Crystal & Symmetry & System & Theory & Remark & Calculated band gap [eV] & expt. \\
\hline
K₄Sn₂Si₃O₁₂ & R3̄c & - & PBE0 & - & 5.7 & - \\
Mg2CdZn2S5 & P1 & - & DD-RSH-CAM with spin-orbit coupling & - & 4.4 & - \\
K₂Gd₂Sb₂Se₉ & C2/m & - & DFT-HSE06 & - & 1.5 & - \\
ZrTe₈Se₇O₃₂ & P1 & no spin & r2SCANh & - & 4.2 & - \\
Na₂HgSiTe₄ & I4̄2m & - & G0W0 with spin-orbit coupling & - & 1.1 & - \\
MoAl₃₁Sb₈As₂₄ & Cm & - & DFT-HSE06 & - & 0.7 & - \\
CsSbF6 & R-3 & - & DFT-HSE06 & - & 7.8 & - \\
La₄Ti₃O₁₂ & R3̄ & - & r2SCAN0 & - & 5.7 & band gap 3.95 eV (powder, diffuse reflectance onset) \\
Rb₄IrO₄ & C2/m & - & DFT-r2SCAN & - & 1.0 & - \\
La₃ScO₆ & R3̄ & - & DD-r2SCANH with spin-orbit coupling & - & 6.6 & - \\
betaII-lithium cobalt silicate & - & - & r2SCAN+U & - & 3.8 & - \\
cubic aluminum phosphide & - & - & DFT-HSE06 & - & 2.3 & band gap 2.45 eV (300 K, indirect absorption edge) \\
spinel magnesium gallate & Fd3̄m & - & G0W0 with spin-orbit coupling & - & 6.0 & - \\
Ba7CdTa32O88 & P312 & - & DFT-HSE06 & - & 4.9 & - \\
RbO3 & P21 & - & DFT-HSE06 & - & 3.2 & - \\
CsHg₅Cl₁₁ & C2/m & - & DFT-HSE06 & - & 3.9 & - \\
ZnAu₂SiO₄ & Pc & - & DFT-HSE06 & - & 2.8 & - \\
Sr3Al3N5 & P-1 & - & DD-RSH-CAM with spin-orbit coupling & - & 3.9 & - \\
ZrTi₂Ge & Cmcm & - & DFT-r2SCAN & - & 0.0 & - \\
GdYPt & Pnma & - & r2SCAN+rVV10 & - & 0.0 & - \\
Cu₂ZnO₄ & I4₁/amd & - & DFT-HSE06 & - & 2.4 & - \\
LiBiMgO4 & Imma & - & DFT-r2SCAN & - & 1.2 & - \\
MnFeGaO₄ & Imma & - & DFT-HSE06 & - & 2.1 & - \\
beryllium diphosphide & C2/c & start: r²SCAN & GW (G₀W₀@r2SCAN) & - & 1.8 & - \\
β-potassium bismuth sulfide & - & - & DFT-HSE06 & - & 2.1 & optical gap 1.55 eV (at room temperature, by diffuse reflectance, on a powder) \\
ordered Mg₀.₂₅Cd₀.₂₅Zn₀.₅Te & I4̄ & - & DD-RSH-CAM with spin-orbit coupling & - & 2.4 & - \\
orthorhombic Cu₈SiS₆ & - & - & DFT-HSE06 & - & 1.9 & Cu8SiS6 (phase matching PDF 00-039-1198, Pmn21): band gap 1.84 eV (film, photoluminescence) \\
Ca₂Zn₃Ga₅ & P4̄m2 & - & r2SCAN+rVV10 & - & 0.0 & - \\
orthorhombic dicalcium silicide & - & - & r2SCAN+rVV10 & - & 0.5 & band gap 0.9 eV (298 K, from conductivity slope or optical absorption edge, not stated which) \\
Zn8Ge8Sb15N & C2 & - & HSEsol & without spin-orbit coupling & 0.2 & - \\
Na₃TlAg₂O₆ & C2/m & - & DFT-HSE06 & - & 1.8 & - \\
α-Al₄SiC₄ & - & - & DFT-HSE06 & - & 1.1 & band gap 2.4 eV (hexagonal, single crystal, UV-Vis-NIR transmittance) \\